Within PBE+D3(BJ), trigonal ZrTiS2Se2 (P3m1, No. 156) ((0001) biaxial strain, ε = -3%) (remark: without LO-TO splitting) is found to have a highest Γ-point phonon frequency of 367 cm⁻¹.
monoclinic MgGeO3 (C2/m, No. 12) (uniaxial [100] strain of -0.75%) was studied in HSE06@PBE, where its calculated energy band gap equals 4.5 eV. When unstrained MgGeO3 (Pbca) is measured, the optical gap is 5.68 eV (polycrystal, 295 K, diffuse reflectance).
cubic MgSnO3 (Pm-3m, No. 221) was studied in DFT (PBE), where its G_VRH equals 69.41 GPa, its E_Hill equals 180.9 GPa, its elastic constant C11 equals 295.5 GPa, its elastic constant C12 equals 81.90 GPa and its elastic constant C44 equals 51.66 GPa.
K4FeBi2 (C2221) was studied in DFT (PBE), where its total magnetic moment per atom equals 0.5 μB/atom.
Within SevenNet-l3i5 (machine-learned potential), hexagonal Sc2InGaO6 (P-6m2, No. 187) is found to have a K_0 of 165 GPa.
orthorhombic Cs2LiVS4 (Fddd, No. 70) (+2.4% strain along [010], no Poisson relaxation) was studied in GLLB-SC, where its harmonic average of the effective mass of holes over crystal directions equals 2.741 m0.
A nanosheet of WPI was studied in r2SCAN meta-GGA, where its lowest optical-branch frequency at the BZ center (negative for an imaginary mode) equals 80.06 cm⁻¹.
Within HSE06@PBE, Li6NBr3 (I4/m) (started as Cm) is found to have a calculated energy band gap of 3.4 eV.